PET-OMAD-S (machine-learned potential) predicts that TlCuSnTe3 (space group #11) has a wavenumber of the lowest-lying optical phonon at the Brillouin zone centre (negative if imaginary) of 21.38 cm^-1. SevenNet-0 (machine-learned potential) predicts that V3Nb3Ge2Si (space group #189) has a Voigt–Reuss–Hill shear modulus of 39.51 GPa, a Young's modulus E in the Hill approximation of 109.8 GPa, a C11 of 230.8 GPa, a C12 of 138.5 GPa, a C13 of 149.0 GPa and a C33 of 169.6 GPa. PBEsol gives TiTa2Nb4 (space group #12) a mean atomic volume of 17 Å3/atom. r2SCAN predicts that Ca3HfMoO7 (space group #107) has a DOS within ~0.4 eV of EF of 0.243 states/eV per atom. DD-PBE0 gives MgB2GeO6 (space group #148) (at p = 4 GPa) an absorption edge at α = 10 μm⁻¹ of 9.207 eV, a R at 589 nm of 6.189 %, a refractive index at 589 nm of 1.662, an optical constant k at λ = 589 nm of 0.000, a refractive index at 193 nm of 1.777 and an optical constant k at λ = 193 nm of 0.000. r²SCAN+SOC gives Li2NaTaSe2S2 (space group #42) a CBM effective mass of 1.10 mₑ. PBEsol gives MgNi2O3 (space group #65) a mass density of 5.404 g/cm³, a mean nearest-neighbour distance of 1.906 Å, a lattice parameter along the a axis of 3.774 Å, a b-axis lattice constant of 10.77 Å, a length of lattice vector c of 2.869 Å and an average of the 4 shortest interatomic distances from the Ni site of 1.872 Å. HSE06 gives a 2D form of HfZrTaS6 (biaxially strained in plane by +2.4%) (remark: doubtful) a work function of 5.2 eV. PBEsol predicts that Ni7Cu2 (space group #162) (at p = 4 GPa) has a DOS within ~0.2 eV of EF of 1.463 states/eV per atom, an electron spin polarization in an energy window around EF of -73.58 % and a max. atomic spin moment ms of 0.553 μ_B. SevenNet-l3i5 (machine-learned potential) predicts that tantalum ditelluride (TaTe2) (space group #166) (remark: doubtful: it includes the strain energy of another functional's geometry) has a ΔHf of -0.4 eV/atom. PBEsol predicts that BiO2 (space group C2/c) has a mean atomic volume of 14 Å3/atom. In experiments on it, the volume is 13.98 Å³/atom (diffraction). LDA predicts that ZrIr (space group #51) (remark: doubtful: it includes the strain energy of another functional's geometry) has a ΔHf of -0.8 eV/atom. r2SCAN predicts that TiW2TaCo8 (space group #156) has a mean atomic volume of 12 Å3/atom. r2SCAN gives In2CrTeO8 (space group #65) a magnetic moment per atom of 0.2 μB per atom. r2SCAN predicts that ScNi2Pt2Au (space group #44) (+2.4% (001) biaxial strain) has a DOS within ~0.2 eV of EF of 0.760 states/eV per atom and a direction-averaged in-plane stress σip (positive for tension) of 5.962 GPa. r2SCAN gives AgZn5Ga4 (space group #166) a DOS within ~0.2 eV of EF of 0.268 states/eV per atom.